Calculated properties

Crystal  Symmetry  System  Method  Remark  Result  experiment
HgCu<sub>2</sub>SiSeS<sub>2</sub>Te  Cm  -  GGA-PBEsol  -  volume 21.6 Å3/atom  -
AgTl<sub>3</sub>H<sub>4</sub>  Imm2  -  PET-OMat-S (machine-learned potential)  -  volume 18.5 Å3/atom  -
AgRu2Al3In  Amm2  +1.2% biaxial strain in the (001) plane  GGA-PBEsol  -  volume 15.5 Å3/atom  -
ZnMg<sub>2</sub>O<sub>3</sub>  P-3m1  -  HSE  -  calculated energy gap 4.95 eV  -
In<sub>3</sub>CuSr  I4mm  -  r²SCAN  -  electronic density of states near the Fermi level (within about 0.2 eV) 0.356 states/eV per atom  -
TiZr<sub>7</sub>Si<sub>8</sub>  Cm  -  PET-OMAD-S (machine-learned potential)  without LO-TO splitting  highest-frequency Γ mode without LO–TO splitting 418 1/cm  -
Sn<sub>4</sub>CoLa  Cmcm  on the lattice of LaCoIn4  r²SCAN  -  electronic density of states near the Fermi level (within about 0.4 eV) 0.545 states/eV per atom  -
face-centered cubic Au  -  +1.2% uniaxial strain along [110]  GGA-PBEsol  doubtful: the k-mesh, or the interpolation on it, may be too coarse  strain energy per atom -0.760 meV per atom; uniaxial stress (tension positive) -0.414 GPa  -
CuNa<sub>2</sub>F<sub>4</sub>  P2<sub>1</sub>/c  +2.4% biaxial strain in the (010) plane, other dimensions held  r²SCAN  -  magnetic moment per atom 0.14 μB/atom  -
Pt2RuAl4  R3m  -  HSE  doubtful: the average over energy may be far from the value at the Fermi level itself, and can even change the other way  electronic density of states near the Fermi level (within about 0.2 eV) 0.388 states/eV per atom  -
4H-GeC  -  -4.5% uniaxial strain along [0001]  GGA-PBEsol  without LO-TO splitting  highest-frequency Γ mode without LO–TO splitting 831 1/cm  -
CuPd<sub>2</sub>CaSrGe<sub>3</sub>  P1  +1% uniaxial strain along [001]  BLYP  -  electronic density of states near the Fermi level (within about 0.4 eV) 0.551 states/eV per atom  -
Mg<sub>6</sub>Cd<sub>2</sub>S<sub>5</sub>Te<sub>3</sub>  P3m1  -  r²SCAN  -  volume 27.0 Å3/atom  -
beta-SnS  Cmcm  -  r²SCAN  -  orientationally averaged effective hole mass (harmonic average) 0.132 m_0  SnS (orthorhombic, Pnma): hole mass 0.95 m_e (density-of-states)
Zn4BiSe2Cl  I4/mmm  -  SCAN+rVV10  -  calculated energy gap 0.00 eV  -
CdO  Pm-3m  at 3 GPa  r2SCAN-L  -  volume 12.1 Å3/atom  CdO (Fm-3m) at ambient pressure: volume 12.95 Å³/atom (diffraction)